Computed values

Ba3V2O8 (space group R-3m), on the r2SCAN structure / CAM-B3LYP / calculated VBM–CBM gap 8.6 eV; vs measured: optical gap = 4.0 eV (rhombohedral, fundamental absorption boundary, optical absorption)
MoSi2-type CuHf2 (space group I4/mmm, #139) / r2SCAN+rVV10, corrected for spin-orbit coupling / formation enthalpy -0.2 eV/atom
half-Heusler SnPdHf (space group F-43m, #216) / B3LYP / atomic volume 22 A^3/atom; vs measured: volume = 20.83 Å³/atom (diffraction)
tetragonal manganese tantalum oxide Mn3Ta2O8 (space group I4_1/a, #88) / PBE0 / calculated VBM–CBM gap 4.6 eV
cubic Pd-Pb compound Pd3Pb (space group Pm-3m, #221) / r2SCAN-L / formation enthalpy -0.3 eV/atom; vs measured: formation enthalpy = -118.4 kJ/mol, or -0.3068 eV/atom (high-temperature direct synthesis calorimetry)
Tl4PbTe3 (space group I4/mcm) / RPBE / formation enthalpy -0.3 eV/atom
cubic Mn-Ga compound MnGa4 (space group Im-3m, #229) / HSE06+D3 / site-resolved spin magnetic moment of Mn 2.65 Bohr magnetons; vs measured: ordered moment = 0.8 μB (for Mn, at 1.5 K, by neutron powder diffraction, on a polycrystal)
tetragonal ErPO4 (space group I4_1/amd, #141) / DFT-PBE (remark: 4f levels left out) / calculated smallest direct band-gap energy E_g,dir 5.93 eV
orthorhombic Pb3B3O10N (space group Pnma, #62) / r2SCANh / calculated VBM–CBM gap 4.4 eV
MgSiO3 ilmenite / vdW-DF-cx / calculated VBM–CBM gap 6.1 eV; vs measured: MgSiO3 (enstatite, Pbca): band gap = 8.8 eV (300 K, normal-incidence specular reflectance)
α-GeSe / DFT (r2SCAN) / formation enthalpy -0.2 eV/atom; vs measured: formation enthalpy = -50.3 kJ/mol, or -0.261 eV/atom (298.15 K, fluorine combustion calorimetry)
beta-Ag2Te / r2SCANh / formation enthalpy -0.1 eV/atom; vs measured: formation enthalpy = -37.24 kJ/mol
α-La2S3 / RPBE / atomic volume 26 A^3/atom; vs measured: volume = 25.78 Å³/atom (diffraction)
A15 GaMo3 (space group Pm-3n, #223) / BEEF-vdW / atomic volume 15 A^3/atom; vs measured: volume = 15.05 Å³/atom (45 K, diffraction)
hexagonal Fe2P / revPBE / elastic constant C33 300 GPa / elastic constant C44 102 GPa / elastic constant C66 96.7 GPa
monoclinic lithium nitride LiN3 (space group C2/m, #12) / vdW-DF2 / atomic volume 11 A^3/atom
trigonal BiTeI (space group P3m1, #156) / DFT (r2SCAN) / atomisation energy per atom 2.35 eV/atom
Heusler InMnCu2 / revPBE / atomic volume 15 A^3/atom; vs measured: volume = 14.80 Å³/atom (diffraction)
SnHf2C MAX phase / vdW-DF-cx / cell length a 3.314 Å / c lattice constant 14.327 Å; vs measured: a = 3.32, c = 14.388 Å
cotunnite-type PbBr2 (space group Pnma, #62) / rev-vdW-DF2 / atomic volume 31 A^3/atom; vs measured: volume = 30.34 Å³/atom (diffraction)
orthorhombic Ba5B3O9F (space group Pnma, #62) / vdW-DF-cx / atomic volume 16 A^3/atom; vs measured: volume = 16.12 Å³/atom (293 K, diffraction)
rhombohedral strontium chromium oxide Sr3Cr2O8 (space group R-3m, #166) / r2SCANh / site-resolved spin magnetic moment of Cr 0.76 Bohr magnetons
CdSb-type ZnAs / hybrid DFT (HSE06) / cell length a 5.658 Å / cell parameter along the b axis 7.293 Å / c lattice constant 7.583 Å; vs measured: a = 5.677, b = 7.28, c = 7.559 Å (X-ray diffraction, on the paper's own axes)
filled skutterudite Fe4PrP12 / PBE0 / rigidity modulus μ of the isotropic aggregate 132 GPa / tensile modulus (isotropic) 314 GPa / orientation-averaged Poisson's ratio 0.189 / elastic constant C11 354 GPa / elastic constant C12 75.7 GPa / elastic constant C13 75.7 GPa